First-principles data

r2SCAN meta-GGA run on CsBrF2 (R-3m) finished: volume per atom = 31 Å^3/atom
HSE06 hybrid DFT run on Nb2V3Mo (R-3m), -3% biaxial strain in the (0001) plane finished: volume per atom = 15 Å^3/atom
WC run on SrLaAlO4 (I4mm) finished: volume per atom = 13 Å^3/atom
LAK run on TaF3Cl (Pm-3m) finished: volume per atom = 14 Å^3/atom
SOGGA run on NbMg2N3 (C2/c, monoclinic) finished: volume per atom = 12 Å^3/atom
r2SCAN meta-GGA run on In2Hf3N4 (P-3m1) finished: volume per atom = 14 Å^3/atom
optPBE-vdW run on Cu4SrBa3O8 (Cm, monoclinic) finished: volume per atom = 16 Å^3/atom
DFT (PBEsol) run on CuAl6 (I4/mmm) finished: volume per atom = 15 Å^3/atom
PET-OMAD-S+D3(BJ) (machine-learned potential) run on Hg2SnSiP4 (I-4) finished: volume per atom = 22 Å^3/atom
PET-OMat-S (machine-learned potential) run on Al4As3Sb (R3m), +1% uniaxial strain along [0001] finished: volume per atom = 25 Å^3/atom
HSE06 hybrid DFT run on MgScIr4 (F-43m), +1% uniaxial strain along [111] finished: volume per atom = 16 Å^3/atom
HSE06 hybrid DFT run on chalcopyrite ZnGeAs2 (I-42d), +2.4% uniaxial strain along [100] finished: volume per atom = 23 Å^3/atom; vs experiment: unstrained ZnGeAs2 (I-42d): volume 22.40 Å³/atom (diffraction)
r²SCAN+rVV10 run on Co2Cr (Cmcm, orthorhombic), ε_biax = -1% in the (001) plane finished: volume per atom = 10 Å^3/atom
DFT (PBEsol) run on Pt15Fe4Mn (P4/mmm, tetragonal) finished: volume per atom = 14 Å^3/atom
r²SCAN+rVV10 run on corundum-type vanadium trioxide finished: volume per atom = 10 Å^3/atom; vs experiment: volume 9.91 Å³/atom (diffraction)
r²SCAN+D3(BJ) run on C7H5F2NO (P21) finished: volume per atom = 10 Å^3/atom; vs experiment: volume 10.34 Å³/atom (123 K, diffraction)